DFT (PBEsol) gives Ga incorporated on the Si sublattice (Ga_Si) in SnGeSi (space group No. 164) (site fraction 1/8) a lattice parameter along the a axis of 4.145 Å, a c of 10.28 Å, a doped-site bond distance d_avg, averaged over the 4 nearest neighbours of 2.476 Å and a ΔV_atom/V_atom of 0.275 %.

DFT (PBEsol) predicts that Cd substituting for Ag (site 1 of 2) in Ag2O8IBr (space group I-4) (12.5% Cd) has a lattice parameter along the a axis of 5.198 Å, a c of 11.92 Å, a doped-site bond distance d_avg, averaged over the 8 nearest neighbours of 2.468 Å and a ΔV_atom/V_atom of -0.742 %.

DFT (PBEsol) predicts that Hg3Zn3SeTe5 (space group P3m1) has a lattice parameter along the a axis of 4.378 Å and a c of 21.76 Å.

DFT (PBE) gives Bi incorporated on the As sublattice (Bi_As) in InAs (space group No. 44) ((110)-oriented, in-plane biaxial strain of +3%, 1 of 16 sites doped) a lattice parameter along the a axis of 4.325 Å, a cell length b of 4.496 Å, a c of 6.359 Å, a doped-site bond distance d_avg, averaged over the 4 nearest neighbours of 2.904 Å and a ΔV_atom/V_atom of 0.975 %.

DFT (PBEsol) gives Zn2Al3 (space group C2/m) a lattice parameter along the a axis of 4.812 Å, a cell length b of 14.20 Å and a c of 2.780 Å.

DFT (PBEsol) gives Zn substituting for Li in LiH (space group R-3m) (under -2.4% of biaxial strain in the (111) plane, 1 in 27) a lattice parameter along the a axis of 2.747 Å, a doped-site bond distance d_avg, averaged over the 6 nearest neighbours of 1.853 Å and a ΔV_atom/V_atom of -0.141 %.

When Li4RhH4 (I4/m) is measured, a = 6.36 Å (single crystal, single-crystal X-ray precession photographs). DFT (PBEsol) predicts that Li4RhH4 (space group No. 87) has a lattice parameter along the a axis of 6.252 Å and a c of 4.068 Å.

DFT (PBE) gives ordered Hf0.5Zr0.5Zn (space group No. 35) a lattice parameter along the a axis of 4.351 Å, a cell length b of 4.355 Å, a c of 7.878 Å, a density of 8.908 g/cm^3, an average nearest-neighbor distance ⟨d_NN⟩ of 2.818 Å and a mean Hf–neighbor distance (12 nearest neighbors) of 3.065 Å.

rev-vdW-DF2 predicts that ordered GeS0.5Se0.5 (space group No. 11) has a lattice parameter along the a axis of 4.358 Å, a cell length b of 3.785 Å, a c of 10.75 Å, a density of 4.799 g/cm^3, an average nearest-neighbor distance ⟨d_NN⟩ of 2.494 Å and a ∠(a, c) of the conventional cell of 90.82 deg.

DFT (PBEsol) predicts that Sr2RuNbO6 (space group No. 87) has a lattice parameter along the a axis of 5.572 Å, a c of 7.945 Å, a density of 6.262 g/cm^3, an average nearest-neighbor distance ⟨d_NN⟩ of 2.109 Å and a smallest interatomic separation of 1.975 Å.

DFT (r2SCAN) gives In4PbTe3 (space group No. 140) a lattice parameter along the a axis of 8.825 Å and a c of 12.90 Å.

DFT (PBEsol) gives As incorporated on the Si sublattice (As_Si) (next to 3 Hf and 6 Rh) in Hf3Rh3Si2Ge (space group No. 143) (site fraction 1/6) a lattice parameter along the a axis of 6.479 Å, a c of 3.871 Å, a doped-site bond distance d_avg, averaged over the 9 nearest neighbours of 2.620 Å and a ΔV_atom/V_atom of 0.618 %.